{"compound": "Cd2 Mg2 Se1 Te3", "space_group": "Cm, monoclinic", "system": "-1.6% uniaxial strain along [001]", "method": "PET-OMAD-S+D3(BJ) (machine-learned potential)", "average volume per atom [A^3/atom]": 31}
{"compound": "AlGaN₂ (aluminum gallium nitride)", "space_group": "P3m1, trigonal", "system": "-1% uniaxial strain along [1-100]", "method": "TASK", "theoretical band-gap energy [eV]": 4.0}
{"compound": "VSnS₄ (vanadium tin sulfide)", "space_group": "Cmmm, orthorhombic", "system": "at 1 GPa", "method": "DFT (PBEsol)", "total magnetic moment per atom [μB per atom]": 0.2}
{"compound": "Ba₂PbAs₂ (barium lead arsenide)", "space_group": "Cmc2₁, orthorhombic", "method": "DFT (LDA)", "average volume per atom [A^3/atom]": 32}
{"compound": "Ta₃SnO₆ (tantalum tin oxide)", "space_group": "P6₃/mcm, hexagonal", "method": "DFT (PBE)", "average volume per atom [A^3/atom]": 14}
{"compound": "CaCu5-type YCu₅", "system": "-1.5% biaxial strain in the (0001) plane", "method": "PET-OMat-S (machine-learned potential)", "elastic strain energy [meV per atom]": 3.803, "mean in-plane stress σ∥ (positive = tensile) [GPa]": -2.824}
{"compound": "CePdSn intermetallic", "space_group": "F-43m, cubic", "method": "MACE-MPA-0 (machine-learned potential)", "formation energy per atom [eV/atom]": -0.8}
{"compound": "WO₃ (tungsten oxide)", "space_group": "Cmcm, orthorhombic", "system": "+1.2% uniaxial strain along [001]", "method": "DFT (r2SCAN)", "elastic strain energy [meV per atom]": 2.218, "uniaxial stress (tension positive) [GPa]": 4.450}
{"compound": "Au₂PdAg intermetallic", "space_group": "F-43m, cubic", "method": "DFT (PBE)", "remark": "without LO-TO splitting", "highest optical phonon frequency at Γ [cm-1]": 155}
{"compound": "VPt₂Si₃ (vanadium platinum silicide)", "space_group": "Pmc2₁, orthorhombic", "method": "DFT (PBEsol)", "near-Fermi-level density of states (DOS, window half-width ≈ 0.4 eV) [states/eV per atom]": 0.333}
{"compound": "VZn₃ intermetallic", "space_group": "Pm-3m, cubic", "system": "-3% biaxial strain in the (001) plane", "method": "DFT (LDA)", "near-Fermi-level density of states (DOS, window half-width ≈ 0.2 eV) [states/eV per atom]": 0.443, "average electron speed at the Fermi level [10⁵ m/s]": 3.814, "elastic strain energy [meV per atom]": 18.88, "mean in-plane stress σ∥ (positive = tensile) [GPa]": -8.326}
{"compound": "L12 FeNi₃", "system": "-1% biaxial strain in the (001) plane", "method": "DFT (PBEsol)", "total magnetic moment per atom [μB per atom]": 1.2, "measured": "unstrained FeNi3 (Cu3Au type, Pm-3m): saturation moment per atom 1.2 μB (ordered, approximate)"}
{"compound": "MgCd₂ZnO₄ (magnesium cadmium zinc oxide)", "space_group": "P3m1, trigonal", "method": "DFT (PBEsol)", "hole effective mass (harmonic mean over directions) [m₀]": 0.275}
{"compound": "CdCl₂ (cadmium chloride)", "space_group": "Pnnm, orthorhombic", "method": "PET-OMAD-S (machine-learned potential)", "average volume per atom [A^3/atom]": 24, "measured": "CdCl2 (R-3m): volume 24.94 Å³/atom (diffraction)"}
{"compound": "WMoN₂ (tungsten molybdenum nitride)", "space_group": "Cc, monoclinic", "system": "-1% biaxial strain in the (001) plane", "method": "SevenNet-0 (machine-learned potential)", "elastic strain energy [meV per atom]": 4.481, "mean in-plane stress σ∥ (positive = tensile) [GPa]": -7.070}
{"compound": "InSnTe₂ (indium tin telluride)", "space_group": "P4/mmm, tetragonal", "method": "DFT (r2SCAN)", "lattice parameter a [Å]": 4.466, "c-axis length [Å]": 6.283, "theoretical density [g/cc]": 6.478, "mean nearest-neighbor separation [Å]": 3.141}